| compound | symmetry | case | theory | remark | volume [Å³/atom] | observed |
|---|---|---|---|---|---|---|
| AlCdZr₂ | P4/mmm | - | r2SCAN meta-GGA | - | 20.2 | - |
| CdZrF6 | R-3 | - | mBEEF | - | 18.1 | - |
| KLiMg3O4 | Cm | - | r2SCAN meta-GGA | - | 12.2 | - |
| Ga2S2Te | Immm | - | TM | - | 22.2 | - |
| Ni₃Pt₃Ti₂ | Pmmm | - | DFT (PBEsol) | - | 13.1 | - |
| Nb2AuAl3 | R-3m | - | HSE06 hybrid DFT | - | 15.9 | - |
| InGa4N2As3 | R3m | - | PET-OMat-S (machine-learned potential) | - | 19.7 | - |
| Ge₄HfTi₅ | P4/m | - | r2SCAN meta-GGA | - | 16.5 | - |
| Ga₂S₃SeTl₂ | R3m | - | rev-vdW-DF2 | - | 25.7 | - |
| Ag₆Cu₃In₂ | C2/m | - | r2SCAN meta-GGA | - | 16.5 | - |
| HgAl4P4Te | R3m | - | HSE06 hybrid DFT | - | 22.8 | - |
| N₂NbTa | P3m1 | - | PET-MAD-S 1.6 (machine-learned potential) | - | 13.0 | - |
| trisilver phosphide | Pm3̄m | - | r2SCAN meta-GGA | - | 27.2 | - |
| Cr5PtPdNi3 | Amm2 | - | DFT (PBEsol) | doubtful | 11.9 | - |
| Al₄Cu₂NbW | C222 | C222 order | DFT (PBEsol) | - | 14.4 | - |
| stannite Cu2CdSnSe4 | I-42m | - | AM05 | - | 24.5 | volume = 24.26 Å³/atom (diffraction) |
| Ba₅O₁₅Sb₃Ta | P3m1 | - | MACE-MPA-0 (machine-learned potential) | - | 15.1 | - |
| FrMnP | P4/nmm | - | DFT (PBEsol) | - | 31.9 | - |
| LuRu | Pm3̄m | - | rSCAN | - | 18.2 | volume = 18.45 Å³/atom (diffraction) |
| CoGa₄Mn₃ | P4/mmm | - | PET-OMat-S (machine-learned potential) | - | 13.1 | - |
| Mn₃MoPd₁₂ | P4/mmm | - | PET-OMat-S (machine-learned potential) | - | 15.1 | - |
| Cu₃Ti₄ | I4/mmm | - | PET-OMAD-S (machine-learned potential) | - | 14.3 | - |
| Al₂Ti | I4₁/amd | -0.75% biaxial strain in the (001) plane | DFT (PBEsol) | - | 15.4 | unstrained Al2Ti (Cmmm): volume = 16.09 Å³/atom (diffraction) |
| Ba2SbTaO6 | C2/m | - | SevenNet-0 (machine-learned potential) | - | 15.8 | - |
| In₂Nb₃Zn | P4/mmm | - | DFT-LDA | - | 17.2 | - |
| MnFe8Pd2Ni | Pmm2 | -1.2% uniaxial strain along [001] | DFT (PBEsol) | doubtful | 11.6 | - |
| Au₂CdGa | P6₃/mmc | - | SevenNet-l3i5 (machine-learned potential) | - | 19.6 | - |
| Se₂SnTe₂Zr | Cm | - | r2SCAN+D3(BJ) | - | 29.6 | - |
| Hg4SSe2Te | P-4m2 | - | DFT (PBEsol) | - | 29.4 | - |
| Ba₅Mg | C2/m | - | SOGGA | - | 51.2 | - |
| Cu₅Ni₅PtW | Cm | at 5 GPa | r2SCAN meta-GGA | - | 11.5 | - |
| La₃Mg₃Pd₂Ru | P6̄2m | - | PET-OMat-S (machine-learned potential) | - | 23.7 | - |